DFT results

| compound | space group | case | experimental value | functional | result |
|---|---|---|---|---|---|
| epsilon-FeSi | P2_13 | - | a = 4.486 Å (B20 cubic chiral, single crystal, 300 K, single-crystal X-ray diffraction), density 6.1 g/cm³ | r²SCAN | a-axis lattice constant 4.403 angstrom; calculated density 6.531 g/cm3; mean nearest-neighbour distance 2.254 angstrom; shortest nearest-neighbor distance 2.254 angstrom |
| orthorhombic GeSi5 | Imm2 | arsenic replacing silicon (next to 4 Si), 20% As | - | GGA-PBEsol | a-axis lattice constant 3.927 angstrom; unit-cell parameter b 11.64 angstrom; c-axis lattice parameter 5.471 angstrom; average distance from the dopant site to its 4 nearest neighbors 2.420 angstrom; relative change in volume per atom 1.429 % |
| orthorhombic cobalt nickel silicide CoNi3Si8 | Pmmm | - | - | r²SCAN | a-axis lattice constant 3.790 angstrom; unit-cell parameter b 5.315 angstrom; c-axis lattice parameter 7.584 angstrom; calculated density 4.996 g/cm3; mean nearest-neighbour distance 2.300 angstrom; mean separation ⟨d⟩ between nickel and its 8 closest neighbors 2.321 angstrom |
| AlInN2 | R-3m | - | - | LDA | a-axis lattice constant 3.053 angstrom; c-axis lattice parameter 15.16 angstrom; calculated density 6.909 g/cm3; mean nearest-neighbour distance 2.125 angstrom; shortest nearest-neighbor distance 2.076 angstrom |